Simulation summary

compound, symmetry, system, method, V/N [A^3/atom], experimental value
WSTe, #160, +2% biaxial strain in the (0001) plane, SevenNet-0+D3(BJ) (machine-learned potential), 20.7, -
Co2Ni2AsP, #74, -, HSE06, 11.4, -
K2Cs2SSe, P4mm, -, HSE06, 40.6, -
arsenic pentaselenide, #43, -, PBEsol, 36.7, -
Pb4Cu2SeTe5, #156, -, PET-OMat-S (machine-learned potential), 29.0, -
BaZrAs2O8, #12, -, SevenNet-0 (machine-learned potential), 16.9, -
SrSnTe2, #8, -, r²SCAN, 36.2, -
V2Se, P4/nmm, -, rVV10, 16.4, -
SrAuBi, #187, -, r²SCAN, 30.7, SrAuBi (P63/mmc): volume = 28.80 Å³/atom (diffraction)
Nb4VCrC2N4, #8, +3% biaxial strain in the (100) plane, r²SCAN, 10.7, -
Ca3Se2Te, #164, at 3 GPa, HSE06, 26.7, -
delta-NbNi3, -, -2% uniaxial strain along [010], r2SCAN+rVV10, 11.8, unstrained NbNi3 (Pmmn): volume = 12.32 Å³/atom (diffraction)
BaHfPb2O6, P4mm, -, PBEsol, 14.9, -
Cd2Al, #189, -, HSE06, 21.4, -
AgCuMnSiTe4, #82, -, HSEsol, 28.2, -
Ti7AlN2, Fm-3m, -, r²SCAN, 14.2, -